orthorhombic GaInN<sub>2</sub> (Pmn2<sub>1</sub>), Pm order with 50% unlike pairs / MS2 (remark: doubtful: it includes the strain energy of another functional's geometry) / ΔE vs. P3m1 order: -22.88 meV per atom
tetragonal Sr<sub>2</sub>GaPN<sub>4</sub> (P4mm) / DFT (PBEsol) / atomic volume: 13.2 Å³ per atom
GeSb<sub>2</sub>STe<sub>3</sub>, two-dimensional crystal, +0.8% uniaxial strain along a shortest lattice vector / hybrid DFT (HSE06) (remark: doubtful) / valence band maximum below the vacuum level: 4.60 eV
trigonal HfSiC<sub>2</sub> (P3m1) / PET-OMat-S (machine-learned potential) (remark: without LO-TO splitting) / highest optical phonon frequency at Γ: 822 1/cm
hexagonal Mg<sub>2</sub>WB<sub>6</sub> (P6/mmm), +2% biaxial strain in the (0001) plane / DFT (r2SCAN) / DOS within ~0.2 eV of E<sub>F</sub>: 0.240 states/eV per atom
monoclinic Ti<sub>2</sub>SiGe<sub>3</sub> (Pc) / DFT (PBE) / DOS within ~0.4 eV of E<sub>F</sub>: 0.375 states/eV per atom / ΔE vs. C2 order: -4.086 meV per atom
Sc<sub>4</sub>COCl<sub>4</sub>, two-dimensional crystal, +0.75% biaxial strain in its plane / DFT (PBE) / DOS within ~0.2 eV of E<sub>F</sub>: 0.310 states/eV per atom
orthorhombic IrPdSi<sub>2</sub> (Pmn2<sub>1</sub>) / MACE-MPA-0 (machine-learned potential) / heat of formation: -0.63 eV/atom
cubic FePt (Pm-3m) / DFT (PBEsol) (remark: not the ground state) / DOS within ~0.2 eV of E<sub>F</sub>: 1.381 states/eV per atom / mean carrier speed at the Fermi energy: 3.081 10⁵ m/s / spin polarization near E<sub>F</sub>: -82.32 % / maximum local spin moment: 2.961 μ_B [experiment: FePt (CuAuI type, P4/mmm): ordered moment 2.8 μB (for Fe, 300 K, atomically ordered)]
cubic Ta<sub>3</sub>NbC<sub>4</sub> (Pm-3m) / DFT (r2SCAN) (remark: doubtful) / DOS within ~0.2 eV of E<sub>F</sub>: 0.325 states/eV per atom
Zn2SeTe (P3m1) / Stillinger-Weber (force field) (remark: without LO-TO splitting) / highest optical phonon frequency at Γ: 314 1/cm
CdZnSSe (Pmm2), -1% biaxial strain in the (010) plane / HSE06@PBE / calculated minimum vertical band gap: 1.753 eV [experiment: Cd0.5Zn0.5S0.5Se0.5 (wurtzite, P63mc): band gap 2.45 eV (film, 300 K, optical transmission)]
cubic Ru<sub>3</sub>RhAl<sub>4</sub> (Im-3m) / DFT (PBE) / atomic volume: 13.5 Å³ per atom
cobalt blue (CoAl<sub>2</sub>O<sub>4</sub>), -2.4% uniaxial strain along [110] / DFT-LDA / maximum local spin moment: 2.429 μ_B / energy relative to the unstrained structure: 4.573 meV per atom / axial stress under uniaxial loading (tensile positive): -6.450 GPa [experiment: unstrained CoAl2O4 (spinel, Fd-3m): ordered moment 1.9 μB (for Co, collinear, along [001])]
orthorhombic TiNbSi<sub>4</sub> (Amm2) / PET-MAD-S 1.6 (machine-learned potential) / heat of formation: -0.51 eV/atom
HfZrSnGeO8 (Pm), -1.5% uniaxial strain along [001] / PET-OMat-S (machine-learned potential) / atomic volume: 12.0 Å³ per atom